Simulation summary

## AsSbSe2Te, 2D sheet, two layers, turned 180°, Se over Te
DFT-LDA results
remark: doubtful
valence band maximum below the vacuum level: 5.27 eV

## Y2Ag2MgSn in P3m1, 2 + 2 superlattice
PET-MAD-S 1.6 (machine-learned potential) results
formation energy per atom: -0.43 eV/atom

## CsVBr3 in P6_3/mmc
PBEsol0 results
remark: not the ground state
highest spin magnetic moment among all atomic sites: 2.668 Bohr magnetons
experiment: ordered moment 1.87 μB (for V, at a low temperature, by neutron scattering)

## HfSTe, 2D sheet, two layers, parallel, Te over Hf
optB86b-vdW results
remark: doubtful
workfunction: 4.97 eV

## Ru2ZnGe in P4/mmm
DFT (PBEsol) results
mean density of states in a window of roughly ±0.4 eV centred on EF: 0.899 states/eV per atom

## ordered Ba0.5Sr0.5Mg2Bi2 in P-3m1, 1 + 1 superlattice
DFT-LDA results
hole effective mass mh* harmonically averaged over directions: 0.075 m₀

## MoS2, 2D sheet, two layers, turned 180°, S over a hollow
HSE06 hybrid DFT results
valence band maximum below the vacuum level: 5.87 eV

## CoPt in P4/mmm, 3 + 3 superlattice
PET-OMat-S (machine-learned potential) results
formation energy per atom: -0.02 eV/atom

## ordered Ta0.5Nb0.5As0.25P0.75 in Pm, 2 + 2 superlattice
MACE-MPA-0 (machine-learned potential) results
formation energy per atom: -0.84 eV/atom

## InScSTe2, sheet, two layers, parallel, S over In
PBE+D3(BJ) results
cell parameter a: 4.053 angstrom
nearest-neighbor distance averaged over all atoms: 2.750 angstrom
thickness t measured between outermost atomic centres: 16.02 angstrom
interlayer separation d (center to center): 9.480 angstrom

## Cs2SnCdI6 in P4/m
DFT (PBE) results
formation energy per atom: -1.09 eV/atom

## ordered W0.5Mo0.5Ni3 in P-6m2
MACE-MPA-0 (machine-learned potential) results
volume per atom: 12.0 Å3/atom

## HgPbMg2Se4 in P3m1, 3 + 3 superlattice
r2SCAN meta-GGA results
hole effective mass mh* harmonically averaged over directions: 0.355 m₀

## WS2, 2D sheet, two layers, turned 180°, S over W
DFT-LDA results
EA: 4.16 eV

## SnS2, 2D sheet, two layers, parallel, S over S
DFT (PBEsol) results
calculated minimum direct band gap: 1.683 eV

## ZnIn2S4, 2D sheet, two layers, turned 180°, S over Zn
PBE+D3(BJ) results
remark: doubtful
mean density of states in a window of roughly ±0.2 eV centred on EF: 0.100 states/eV per atom

## TaWGeSi3 in Cm
r2SCAN meta-GGA results
formation energy per atom: -0.25 eV/atom

## MnFeCo2Pd2Ni2 in Pmmm, 2 + 2 superlattice
DFT (PBE) results
calculated VBM–CBM gap: 0.00 eV

## ordered SnPbS0.5Se1.5 in Pm, 2 + 2 superlattice
DFT (PBE) results
hole effective mass mh* harmonically averaged over directions: 0.190 m₀

## ordered Ba0.5Sr0.5Hf0.5Zr0.5O3 in R-3m, 2 + 2 superlattice
DFT (PBEsol) results
ρ: 6.888 g cm⁻³
nearest-neighbor distance averaged over all atoms: 2.241 angstrom
cell parameter a: 5.861 angstrom
cell length c: 28.72 angstrom
mean interatomic distance between hafnium and its 6 nearest neighbouring atoms: 2.064 angstrom
mean interatomic distance between zirconium and its 6 nearest neighbouring atoms: 2.081 angstrom

## BaLaAl2Si2 in P6mm, 1 + 1 superlattice
PW91 results
remark: doubtful: it includes the strain energy of another functional's geometry
formation energy per atom: -0.44 eV/atom

## ordered Cd0.5Hg0.5O in P4/nmm, 2 + 2 superlattice
DFT (PBEsol) results
volume per atom: 13.5 Å3/atom
experiment: Cd0.5Hg0.5O (C2/m): volume 15.04 Å³/atom (diffraction)

## VNbO4 in I-4m2
DFT (PBEsol) results
formation energy per atom: -2.56 eV/atom

## NbCr2RuN2 in P4mm
DFT-LDA results
net spin moment: 0.00 μB/atom

## tetragonal KNbO3
SCAN results
remark: doubtful
electron effective mass m*: 0.45 m₀

## MoRe3 in P-6m2
MS2 results
remark: doubtful: it includes the strain energy of another functional's geometry
formation energy per atom: 0.14 eV/atom

## ScBiSe2Te, 2D sheet, two layers, turned 180°, Te over a deeper Se
PBE+D3(BJ) results
adhesion energy between the two layers: 0.377 J m-2

## HfFeNi in P-4m2, 2 + 2 superlattice
MACE-MPA-0 (machine-learned potential) results
B0: 170 GPa

## antifluorite Mg2Ge in Fm-3m
r2SCAN meta-GGA results
formation energy per atom: -0.35 eV/atom
experiment: formation enthalpy -103 kJ/mol (least negative of the published measurements)

## InTe, 2D sheet, two layers, turned 180°, Te over In
PBE+D3(BJ) results
valence band maximum below the vacuum level: 5.06 eV

## Mn3Fe3Ge2 in P-6m2
DFT (PBE) results
mean density of states in a window of roughly ±0.4 eV centred on EF: 0.942 states/eV per atom
spin polarization P close to the Fermi level: 10.05 %
highest spin magnetic moment among all atomic sites: 1.747 Bohr magnetons

## ordered KSn0.5Ge0.5Sb in P3m1, 1 + 1 superlattice
r2SCAN meta-GGA results
ρ: 4.112 g cm⁻³
nearest-neighbor distance averaged over all atoms: 3.063 angstrom
cell parameter a: 4.293 angstrom
cell length c: 12.98 angstrom
mean interatomic distance between tin and its 3 nearest neighbouring atoms: 2.873 angstrom
mean interatomic distance between germanium and its 3 nearest neighbouring atoms: 2.788 angstrom